DFT (PBE) run on FePt2Ag (space group C2/m) finished: lattice constant a = 5.678 Å, lattice constant b = 5.679 Å, lattice constant c = 3.816 Å, density = 14.95 g/cm³, mean distance to the nearest neighbour = 2.768 Å, mean distance from Ag to its 12 nearest neighbours = 2.793 Å
PBE+D3(BJ) run on BiScSTe₂ (space group R3m, no. 160) (remark: doubtful: the gap is so narrow that the bands may be inverted) finished: electron effective mass = 0.65 electron masses
DFT (PBE) run on ordered GaP₀.₈As₀.₂ (space group Cm, no. 8) finished: volume = 21.4 Å³ per atom
DFT (PBE) run on Sn2SiGe3 (space group P3m1) (remark: doubtful) finished: density of states within about 0.2 eV of the Fermi level = 0.051 states/eV per atom
DFT (PBEsol) run on TaWMo (space group I4mm, no. 107), Nb_Ta, substitution level 1/9 finished: substitution energy = 0.19 eV
DFT (PBEsol) run on RbH₂CdOI₃ (space group Cc, no. 9) finished: lattice constant a = 10.89 Å, lattice constant b = 10.25 Å, lattice constant c = 8.556 Å, density = 4.150 g/cm³, mean distance to the nearest neighbour = 2.099 Å, β of the conventional cell = 90.40 °; vs lab value: density 3.9 g/cm³ (single crystal, measured density)
PBE+D3(BJ) run on Na₃I₂Br (space group P6̄m2, no. 187), (112̄0) facet, film thickness 6.5 Å finished: ionization energy = 5.60 eV
DFT (PBEsol) run on RuNiAl₂ (space group P4/mmm, no. 123), (110) facet, film thickness 4.2 Å finished: mean distance to the nearest neighbour = 2.464 Å, distance between the film's outermost nuclei = 2.137 Å, shortest distance between two atoms = 2.442 Å
DFT (PBEsol) run on Fe₃PtPdNi (space group Amm2, no. 38), Ru_Fe (next to 4 Fe, 2 Ni, 2 Pd and 4 Pt), substitution level 1/18 finished: lattice constant a = 3.707 Å, lattice constant b = 3.698 Å, lattice constant c = 11.00 Å, mean distance from the doped site to its 12 nearest neighbours = 2.633 Å, change in volume per atom = 0.551 %
r²SCAN+SOC run on Ta₃V (space group P2/m, no. 10), neutral Va_Ta (14-fold site), biaxially strained by -0.8% in the (001) plane ({211} in cubic notation), cell of 32 atoms, tantalum-rich conditions (remark: doubtful: it includes the strain energy of another functional's geometry) finished: formation energy = 2.36 eV
rVV10 run on TlGaSSe (space group P6̄m2, no. 187), As_S, substitution level 1/8 finished: substitution energy = 1.22 eV
DFT (r2SCAN) run on PtAgCu₂ (space group Pmm2, no. 25), (110) facet, film thickness 4.4 Å finished: mean distance to the nearest neighbour = 2.591 Å, distance between the film's outermost nuclei = 2.512 Å, shortest distance between two atoms = 2.543 Å
PBE+D3(BJ) run on ordered K₀.₅Rb₁.₅FCl (space group Pm, no. 6) finished: electron effective mass = 0.49 electron masses
r²SCAN+rVV10 run on SnBiSbTe₄ (space group R3m, no. 160), 2D sheet, layer number N = 1 (remark: doubtful) finished: ionization energy = 5.17 eV
TPSS run on body-centered cubic gold finished: volume = 17.5 Å³ per atom; vs lab value: Au (Fm-3m): volume 16.88 Å³/atom (293 K, diffraction)
DFT (PBEsol) run on Ge5Si2 (space group C2/m), Sb substituting for Ge (site 1 of 5), 10% Sb finished: lattice constant a = 13.35 Å, lattice constant b = 4.029 Å, lattice constant c = 12.03 Å, mean distance from the doped site to its 4 nearest neighbours = 2.634 Å, change in volume per atom = 4.190 %
DFT (PBE) run on RhCuAl₄ (space group I422, no. 97) finished: lattice constant a = 6.030 Å, lattice constant c = 5.053 Å
DFT (PBE) run on indium(I) chloride (space group Cmcm, no. 63), (001) facet, film thickness 13.4 Å finished: ionization energy = 5.01 eV
DFT (r2SCAN) run on C54 titanium disilicide (space group Fddd, no. 70), vanadium incorporated on the titanium sublattice, 12.5% V doping finished: lattice constant a = 4.754 Å, lattice constant b = 8.191 Å, lattice constant c = 8.495 Å, mean distance from the doped site to its 10 nearest neighbours = 2.627 Å, change in volume per atom = -1.495 %
DFT (PBEsol) run on YScIn₂N₄ (space group Pmm2, no. 25) finished: bulk modulus = 181 GPa
DFT (r2SCAN) run on Ti₃CN₂ (space group P3̄m1, no. 164), (101̄0) facet, film thickness 10.5 Å finished: work function = 3.91 eV
DFT (PBEsol) run on Zn₂PI (space group P3m1, no. 156) finished: volume = 25.1 Å³ per atom
DFT (PBE) run on WZ indium phosphide, (101̄0) facet, film thickness 3.6 Å finished: electron affinity = 3.61 eV; vs lab value: InP (F-43m): electron affinity 4.4 eV (300 K)
DFT (LDA) run on CsHgSbS₃ (space group Cmc2₁, no. 36) finished: electron effective mass = 0.28 electron masses
PET-OMat-S (machine-learned potential) run on Hf₄C₃N (space group Pm3̄m, no. 221), neutral V_Hf (next to 4 C and 2 N), 32 atoms per supercell, pure elements as reference finished: formation energy = 6.46 eV
LDA (VWN) run on SnSb2Te4 (space group R-3m), sheet, 1 layer finished: calculated band gap = 0.58 eV
DFT (PBEsol) run on ruthenium (space group Fm3̄m, no. 225), (110) facet, film thickness 9.3 Å finished: work function = 4.44 eV; vs lab value: Ru (P63/mmc): work function 4.8 eV (approximate)
DFT (PBEsol) run on wurtzite ZnTe (space group P63mc) finished: calculated smallest direct gap = 1.266 eV; vs lab value: ZnTe (P63mc): band gap 2.3 eV (nanostructure, micro-photoluminescence of single nanowires at room temperature)
DFT (LDA) run on HfZrS4 (space group C2/m), sheet, 2 layers finished: electron affinity = 5.68 eV
r²SCAN+rVV10 run on ordered AlGaMg₀.₅Zn₀.₅O₄ (space group Imm2, no. 44) finished: volume = 9.8 Å³ per atom
DFT (PBE) run on indium nitride, (110)-cut slab, ~11 Å thick, outermost In replaced by Al finished: ionization energy = 5.24 eV
PET-OMat-S (machine-learned potential) run on delta-hafnium nitride finished: shear modulus (Hill average) = 135.2 GPa, Young's modulus (Hill average) = 344.7 GPa, elastic constant C11 = 522.2 GPa, elastic constant C12 = 120.9 GPa, elastic constant C44 = 103.4 GPa, Poisson's ratio (Hill average) = 0.274; vs lab value: shear modulus 141 GPa (isotropic average), Young's modulus 420 GPa (ceramic, 298 K, 5% porosity), C11 679 GPa (rock salt), C12 119 GPa (rock salt), C44 150 GPa (295 K, neutron scattering), Poisson's ratio 0.25 (cubic)